GGA-PBEsol gives Ag2 Ge1 Pb1 S4 in Aem2 a formation energy from the elements of -0.20 eV atom⁻¹. In experiments on Ag2 Ge1 Pb1 S4 (phase not stated), the formation enthalpy is -303.6 kJ/mol (298 K, saturated solid solution based on the compound, extrapolated from 240-290 C, EMF). r²SCAN predicts that As2 Mg1 Sn1 in R3m (remark: doubtful) has a formation energy from the elements of -0.36 eV atom⁻¹. GGA-PBEsol predicts that Li6S2HCl in C2 has a formation energy from the elements of -1.13 eV atom⁻¹. AM05 predicts that Cu1 S2 Sb1 in R3m (remark: doubtful: it includes the strain energy of another functional's geometry) has a formation energy from the elements of 0.01 eV atom⁻¹. When Cu1 S2 Sb1 (Pnma) is measured, the formation enthalpy is -127 kJ/mol (at 298 K, by electromotive force measurements). PBE+D3(BJ) predicts that WVSe4 in P-6m2 has a formation energy from the elements of -0.62 eV atom⁻¹. PET-OMat-S (machine-learned potential) predicts that C3 Si5 in Pmm2 has a formation energy from the elements of 0.48 eV atom⁻¹. r²SCAN gives wurtzite SnC (remark: doubtful: it includes the strain energy of another functional's geometry) a formation energy from the elements of 0.69 eV atom⁻¹. r²SCAN predicts that Fe1 Hf6 S1 Te1 in P$\bar{6}$ has a formation energy from the elements of -0.53 eV atom⁻¹. LAK predicts that Ba3 F2 O5 Y2 in I4/mmm has a formation energy from the elements of -3.65 eV atom⁻¹. GGA-PBEsol gives As1 In2 P1 in R3m a formation energy from the elements of -0.21 eV atom⁻¹. GGA-PBE gives NaMgLaMoO6 in F-43m a formation energy from the elements of -2.51 eV atom⁻¹. WC predicts that B1 Ga1 N2 in R3m has a formation energy from the elements of -0.47 eV atom⁻¹. GGA-PBE predicts that C1 Ge3 Si4 in P$\bar{4}$3m (remark: doubtful: it includes the strain energy of another functional's geometry) has a formation energy from the elements of 0.24 eV atom⁻¹. PET-MAD-S 1.6 (machine-learned potential) predicts that Ge1 N2 Sr1 in P4/nmm has a formation energy from the elements of -0.58 eV atom⁻¹. SevenNet-l3i5 (machine-learned potential) gives Li2 Nb1 O6 Sb1 in R$\bar{3}$ a formation energy from the elements of -2.06 eV atom⁻¹. LDA predicts that H2 Li1 Zn1 in P4/mmm (remark: doubtful: it includes the strain energy of another functional's geometry) has a formation energy from the elements of -0.11 eV atom⁻¹.